First-principles data

* cubic lead difluoride [Fm-3m, cubic]: rVV10 atomic volume 18 A^3/atom [experiment: volume 17.38 Å³/atom (diffraction)]
* tetragonal NaYTe4O10 [P42/nbc, tetragonal]: DFT-LDA atomic volume 16 A^3/atom [experiment: volume 16.82 Å³/atom (298 K, diffraction)]
* B20 iron monosilicide: optB86b-vdW atomic volume 11 A^3/atom
* orthorhombic CsSmCdSe3 [Cmcm, orthorhombic]: GGA-PBEsol atomic volume 31 A^3/atom [experiment: volume 31.66 Å³/atom (153 K, diffraction)]
* triclinic copper(II) tungstate [P-1, triclinic]: r2SCAN+D3 atomic volume 11 A^3/atom [experiment: volume 11.10 Å³/atom (diffraction)]
* cubic ammonium chloride [P-43m, cubic]: GGA-PBE atomic volume 10 A^3/atom
* tetragonal NaInTe2 [I4/mcm, tetragonal]: MS2 atomic volume 30 A^3/atom [experiment: volume 31.53 Å³/atom (diffraction)]
* monoclinic Ag2MoI4O14 [C2/c, monoclinic]: BEEF-vdW atomic volume 17 A^3/atom [experiment: volume 14.80 Å³/atom (293 K, diffraction)]
* orthorhombic GdPt [Pnma, orthorhombic]: AM05 atomic volume 22 A^3/atom [experiment: volume 22.25 Å³/atom (diffraction)]
* antifluorite Mg2Sn [Fm-3m]: revPBE+D3 atomic volume 25 A^3/atom [experiment: volume 25.80 Å³/atom (diffraction)]
* calcite-type vanadium borate [R-3c, rhombohedral]: rev-vdW-DF2 atomic volume 9 A^3/atom [experiment: volume 8.64 Å³/atom (diffraction)]
* Ag6Mo10O33 [P-1]: PBE+U (remark: it relaxed far from the starting structure) atomic volume 15 A^3/atom [experiment: volume 13.71 Å³/atom (diffraction)]
* tetragonal Mo5Si3 [I4/mcm]: HSE06+D3 atomic volume 14 A^3/atom [experiment: volume 14.17 Å³/atom (diffraction)]
* tetragonal triuranium silicide: LAK atomic volume 22 A^3/atom [experiment: volume 19.77 Å³/atom (diffraction)]
* C15 LuFe2: PET-OMat (a learned potential that was trained on PBE), at its own relaxed structure and not DFT's atomic volume 15 A^3/atom
* monoclinic tungstic oxide [P21/c, monoclinic]: HSE atomic volume 14 A^3/atom [experiment: volume 13.22 Å³/atom (diffraction)]
* NiO [Fm-3m]: HSE atomic volume 9 A^3/atom [experiment: volume 9.12 Å³/atom (diffraction)]
* cubic Ag7AsS6 [P213, cubic]: PBE0 atomic volume 21 A^3/atom [experiment: volume 20.52 Å³/atom (diffraction)]
* hexagonal Pd2Ge [P-62m, hexagonal]: PET-OMat (a learned potential that was trained on PBE), at its own relaxed structure and not DFT's atomic volume 15 A^3/atom
* titanite (calcium titanium silicate) [C2/c, monoclinic]: revPBE atomic volume 12 A^3/atom [experiment: volume 11.45 Å³/atom (diffraction)]
* orthorhombic PbAlO(BO3) [Pnma, orthorhombic]: BEEF-vdW atomic volume 12 A^3/atom [experiment: volume 11.33 Å³/atom (diffraction)]
* Rb3Ti3O(PO4)3(P2O7) [Pca21]: optB88-vdW atomic volume 14 A^3/atom
* SrGeO3 [Pm-3m]: rev-vdW-DF2 atomic volume 11 A^3/atom [experiment: SrGeO3 (C2/c): volume 15.91 Å³/atom (293 K, diffraction)]
* orthorhombic YAu3 [Pmmn, orthorhombic]: rev-vdW-DF2 atomic volume 20 A^3/atom
* monoclinic K3CdB5O10 [P21/c, monoclinic]: r2SCANh atomic volume 13 A^3/atom [experiment: volume 13.75 Å³/atom (296 K, diffraction)]
* antifluorite lithium sulphide [Fm-3m, cubic]: BEEF-vdW atomic volume 15 A^3/atom [experiment: volume 15.62 Å³/atom (diffraction)]
* alpha-magnesium hydride [P42/mnm, tetragonal]: optB86b-vdW atomic volume 10 A^3/atom [experiment: volume 10.27 Å³/atom (diffraction)]
* thenardite-type cadmium orthosilicate: r2SCANh atomic volume 12 A^3/atom
* bixbyite yttrium(III) oxide: optB86b-vdW atomic volume 15 A^3/atom [experiment: volume 14.87 Å³/atom (diffraction)]
* palladosilicide (palladium silicide): B3LYP atomic volume 15 A^3/atom [experiment: volume 13.94 Å³/atom (diffraction)]
* Ta5Ge3 [I4/mcm]: HSE06+D3 atomic volume 16 A^3/atom
* 1T-titanium ditelluride [P-3m1, trigonal]: r²SCAN atomic volume 29 A^3/atom [experiment: volume 26.76 Å³/atom (diffraction)]